DFT results

Q: What does PBEsol give for scandium yttrium indium oxide (Sc2YInO6) (#146)?
A: The density is 5.186 g/cc, the ⟨dNN⟩ is 2.104 Å, the length of lattice vector a is 5.482 Å, the cell length c is 14.38 Å, the average distance d_avg from In to the 6 nearest atoms is 2.193 Å and the average distance d_avg from Y to the 6 nearest atoms is 2.269 Å.

Q: What does PBE give for a (11-20) slab of Ta-W-Mo compound TaWMo (#156) (6.8 Å film)?
A: The ⟨dNN⟩ is 2.714 Å, the film thickness (nucleus to nucleus) is 4.577 Å and the closest atom–atom distance is 2.687 Å.

Q: What does PBEsol give for the Zn-Ag compound ZnAg3 (#194) (remark: doubtful)?
A: The density of states N(E) averaged over approximately EF ± 0.4 eV is 0.336 states/eV per atom.

Task: estimate the PBE result for η2-AlCu (#12).
Answer: density of states N(E) averaged over approximately EF ± 0.4 eV 0.211 states/eV per atom

Task: estimate the r2SCAN result for the (101) surface of β-BaZn2As2 (I4/mmm) (3.9 Å film) (remark: doubtful: it includes the strain energy of another functional's geometry).
Answer: specific surface energy 0.60 J m⁻²

Task: estimate the PBEsol result for ordered Hf0.5Ti0.5Si (#166).
Answer: average Fermi velocity 4.154 10⁵ m/s

When undoped Si3N4 (P31c) is measured, the optical gap is 5.6 eV (powder, diffuse reflectance edge).
Q: What does PBE+D3(BJ) give for the C(N) defect (site 3 of 4) in alpha-silicon nitride (1 in 16)?
A: The computed width of the largest electronic gap close to EF is 3.307 eV and the computed electronic gap between occupied and empty levels is 0.599 eV.

Experimentally, Ni (Fm-3m) has a shear modulus of 77 GPa (annealed), a Young's modulus of 207 GPa (fcc, average), a C11 of 246.5 GPa (fcc), a C12 of 150 GPa (fcc, single crystal, 300 K) and a C44 of 118.5 GPa (single crystal, magnetically saturated).
Task: estimate the MEAM (force field) result for Ni (Fm-3m).
Answer: shear modulus (VRH average) 93.11 GPa, E_Hill 239.8 GPa, elastic modulus C11 261.7 GPa, elastic modulus C12 151.1 GPa and elastic modulus C44 132.0 GPa

Task: estimate the MEAM (force field) result for the (100) surface of Li2Mg (Cmcm) (4.9 Å film).
Answer: specific surface energy 0.44 J m⁻²

Q: What does PBE give for the neutral Va(W) defect (site 1 of 2) in tantalum tungsten silicide (TaW3Si8) (#69) (24-atom cell)?
A: The density of states N(E) averaged over approximately EF ± 0.4 eV is 0.304 states/eV per atom.

Task: estimate the PBE result for the Pd-Hg-Al compound PdHg2Al (#6) (remark: doubtful: it includes the strain energy of another functional's geometry).
Answer: formation enthalpy -0.14 eV atom⁻¹

Task: estimate the PBE+D3 result for magnesium zinc cadmium oxide (MgZnCd4O6) (#8) (remark: doubtful: the cell isn't fully relaxed).
Answer: CBM effective mass 0.08 m_0